Simulation summary

NiAs-type BaO (P63/mmc), -3% biaxial strain in the (11-20) plane by LDA (remark: without LO-TO splitting) → highest phonon wavenumber at q = 0 (without LO–TO splitting) 458 cm-1; vs experimental value: unstrained BaO (Fm-3m): highest zone-centre phonon 146 cm⁻¹ (infrared TO mode)
KTlTeSe₄ (#8), +2.4% biaxial strain in the (001) plane by r2SCAN (remark: without LO-TO splitting) → highest phonon wavenumber at q = 0 (without LO–TO splitting) 257 cm-1
Rb₄ClBr₃ (#221), -2.4% uniaxial strain along [110] by PBEsol (remark: without LO-TO splitting) → highest phonon wavenumber at q = 0 (without LO–TO splitting) 100 cm-1
Cs4BeAs2 (R-3m), on the lattice of Cs4BeP2 by PBEsol (remark: without LO-TO splitting) → highest phonon wavenumber at q = 0 (without LO–TO splitting) 801 cm-1
LiY2AuO2Te2 (P-4m2) by r2SCAN (remark: without LO-TO splitting) → highest phonon wavenumber at q = 0 (without LO–TO splitting) 471 cm-1
InBNP (#156), at 2.5 GPa by r2SCAN (remark: without LO-TO splitting) → highest phonon wavenumber at q = 0 (without LO–TO splitting) 931 cm-1
SnSi₃CGe₃ (#160) by MACE-MPA-0 (machine-learned potential) (remark: without LO-TO splitting) → highest phonon wavenumber at q = 0 (without LO–TO splitting) 561 cm-1
ScCu₄Ga (#65) by PBEsol (remark: without LO-TO splitting) → highest phonon wavenumber at q = 0 (without LO–TO splitting) 323 cm-1
AuCd-type MoPt, +1.2% shear strain between [010] and [001] by HSE06 (remark: without LO-TO splitting) → highest phonon wavenumber at q = 0 (without LO–TO splitting) 230 cm-1
Sc₂Hf₂O₅Se₂ (#139) by MACE-MPA-0 (machine-learned potential) (remark: without LO-TO splitting) → highest phonon wavenumber at q = 0 (without LO–TO splitting) 846 cm-1
BeZn3S4 (P-43m), +0.8% uniaxial strain along [001] by PBEsol (remark: without LO-TO splitting) → highest phonon wavenumber at q = 0 (without LO–TO splitting) 506 cm-1
In5AlP4As2 (P3m1) by r2SCAN (remark: without LO-TO splitting) → highest phonon wavenumber at q = 0 (without LO–TO splitting) 435 cm-1
AgBi₃S₆ (#2) by LDA (remark: without LO-TO splitting) → highest phonon wavenumber at q = 0 (without LO–TO splitting) 349 cm-1
Rb₄ZnSb₂ (#166) by PBEsol (remark: without LO-TO splitting) → highest phonon wavenumber at q = 0 (without LO–TO splitting) 279 cm-1
LaSc₃S₄ (#221), +1.5% biaxial strain in the (001) plane, other dimensions held by MACE-MPA-0 (machine-learned potential) (remark: without LO-TO splitting) → highest phonon wavenumber at q = 0 (without LO–TO splitting) 341 cm-1
SrCaRh4Sn4 (Cmmm), +1.5% uniaxial strain along [001] by PBEsol (remark: without LO-TO splitting) → highest phonon wavenumber at q = 0 (without LO–TO splitting) 230 cm-1
Li₂BaGeO₄ (#121) by r2SCAN (remark: without LO-TO splitting) → highest phonon wavenumber at q = 0 (without LO–TO splitting) 719 cm-1
Tl₂TiBr₆ (#12) by PBEsol (remark: without LO-TO splitting) → highest phonon wavenumber at q = 0 (without LO–TO splitting) 249 cm-1
TeO2 (P42/mbc) by HSE06+D3(BJ) (remark: without LO-TO splitting) → highest phonon wavenumber at q = 0 (without LO–TO splitting) 835 cm-1; vs experimental value: TeO2 (P43212): highest zone-centre phonon 786 cm⁻¹ (single crystal, 85 K, Raman scattering)
RbNbO3 (R3m) by PBEsol (remark: without LO-TO splitting) → highest phonon wavenumber at q = 0 (without LO–TO splitting) 573 cm-1
fluorine (#166), at 2 GPa by HSE06+D3 (remark: without LO-TO splitting) → highest phonon wavenumber at q = 0 (without LO–TO splitting) 1106 cm-1
Rh2AgCu3 (P4/mmm) by HSE06 (remark: doubtful; without LO-TO splitting) → highest phonon wavenumber at q = 0 (without LO–TO splitting) 228 cm-1
B₄P₃Sb (#156), +1% uniaxial strain along [1-100] by r2SCAN (remark: without LO-TO splitting) → highest phonon wavenumber at q = 0 (without LO–TO splitting) 794 cm-1
ZrMo2CN2 (Imm2) by PBEsol (remark: without LO-TO splitting) → highest phonon wavenumber at q = 0 (without LO–TO splitting) 671 cm-1
Ga5AlP6 (P31m) by r2SCAN (remark: without LO-TO splitting) → highest phonon wavenumber at q = 0 (without LO–TO splitting) 435 cm-1
Ag2TeI6 (R-3) by HSE06+D3(BJ) (remark: without LO-TO splitting) → highest phonon wavenumber at q = 0 (without LO–TO splitting) 160 cm-1
rock-salt aluminum phosphide (#225) by r2SCAN (remark: without LO-TO splitting) → highest phonon wavenumber at q = 0 (without LO–TO splitting) 223 cm-1; vs experimental value: AlP (zincblende, F-43m): zone-centre TO phonon 54.5 meV
Pb₂MgSnTe₄ (#160), -1% biaxial strain in the (11-20) plane by HSE06 (remark: without LO-TO splitting) → highest phonon wavenumber at q = 0 (without LO–TO splitting) 204 cm-1
Ag₂ZnPbTe₄ (#121), at 4 GPa by r2SCAN (remark: without LO-TO splitting) → highest phonon wavenumber at q = 0 (without LO–TO splitting) 207 cm-1
Co4Ti3Fe (Im-3m) by EAM (force field) (remark: without LO-TO splitting) → highest phonon wavenumber at q = 0 (without LO–TO splitting) 352 cm-1
TaCo₃S₄ (#215), on the lattice of VCo3S4 by MACE-MPA-0 (machine-learned potential) (remark: without LO-TO splitting) → highest phonon wavenumber at q = 0 (without LO–TO splitting) 383 cm-1
Sn4AsI5 (C2/m) by PBEsol (remark: without LO-TO splitting) → highest phonon wavenumber at q = 0 (without LO–TO splitting) 146 cm-1